Calculated properties

crystal, space group, method, result, observed
CaIrSb, Pnma, r²SCAN, real permittivity ε′ at 633 nm -1.2; ε2 at 633 nm 9.2, -
trigonal Gd2AlSiI2, P3m1, r2SCAN+rVV10, Gd spin moment magnitude (with SOC) 7.08 μ_B, -
monoclinic intermetallic La4IrPt2, C2/m, r²SCAN, unscreened free-electron (Drude) plasma energy 3.10 eV; lowest unscreened intraband plasma energy over electric-field directions 2.78 eV; lowest-energy plasmon 11.44 eV; quasi-static Q_LSPR (−ε1/ε2) at 633 nm 0.06; solar absorptance αs (opaque) 48 %; visible transmittance T_vis at a film thickness of 10 nm 36 %, -
monoclinic CrSbI6, C2, HSE06, calculated band gap 1.41 eV, -
orthorhombic Ca2Co3Ir2B4 (calcium cobalt iridium boride), Fmmm, r²SCAN, imaginary part of the interband dielectric function at 3 eV 11; imaginary part of the interband dielectric function at 5 eV 7.0, -
monoclinic NiIr3O6 (nickel iridium oxide), P2/m, r2SCAN+U, Ni spin moment magnitude (with SOC) 1.68 μ_B; net spin moment with SOC 1.70 μB per formula unit, -
CaAu3, Pmmn, r²SCAN, DOS(EF) (with SOC) 0.34 per eV per atom, -
Co2Te3O8, C2/c, r2SCAN+U, shear modulus G 29.1 GPa; E 73.9 GPa; transverse contraction ratio 0.27; crystallographic density Dx 5.46 g/cc; B 53.0 GPa; universal elastic anisotropy index 0.57, "bulk modulus 40 GPa (powder, synchrotron X-ray diffraction in neon)"
tetragonal YAuO (yttrium gold oxide), P4/nmm, r²SCAN, interband ε2 averaged over 800–2500 nm 9.5, -
orthorhombic intermetallic Sr4Pd3Au, Pmm2, r²SCAN, CIELAB lightness 74; a* (CIELAB colour) 1; CIE b* 5; C*ab 5, -
monoclinic Y4SnAsSe2, P2/m, r2SCAN+rVV10, stiffness coefficient c11 131 GPa; stiffness coefficient c12 38.0 GPa; stiffness coefficient c13 49.4 GPa; stiffness coefficient c22 130 GPa; stiffness coefficient c23 52.7 GPa; stiffness coefficient c33 121 GPa, -
Pu2Au3Al4Si2, Cmmm, r²SCAN, closest Si–Si contact distance 2.41 Å; distance between the nearest gold and silicon atoms 2.43 Å; distance between the nearest gold and aluminum atoms 2.56 Å; distance between the nearest plutonium and silicon atoms 3.10 Å, -
tetragonal Mg2Pt5CuB2 (magnesium platinum copper boride), P4/mbm, r²SCAN, unscreened free-electron (Drude) plasma energy 4.12 eV; lowest unscreened intraband plasma energy over electric-field directions 2.63 eV; lowest-energy plasmon 15.56 eV; quasi-static Q_LSPR (−ε1/ε2) at 633 nm 0.11; solar absorptance αs (opaque) 39 %; visible transmittance T_vis at a film thickness of 10 nm 25 %, -
cubic intermetallic LaPtCu4, F-43m, r²SCAN, mean Bader atomic volume of lanthanum 18.3 Å^3; mean Bader atomic volume of platinum 22.1 Å^3; mean Bader atomic volume of copper 12.9 Å^3, -
orthorhombic intermetallic Y3Ru3Al, Cmcm, r²SCAN, CIELAB lightness 79; a* (CIELAB colour) 2; CIE b* 1; C*ab 2, -
rhombohedral intermetallic Sc2RhZn3, R-3m, r²SCAN, wavelength at the reflectance minimum 460 nm; R at the reflectance dip 44 %, -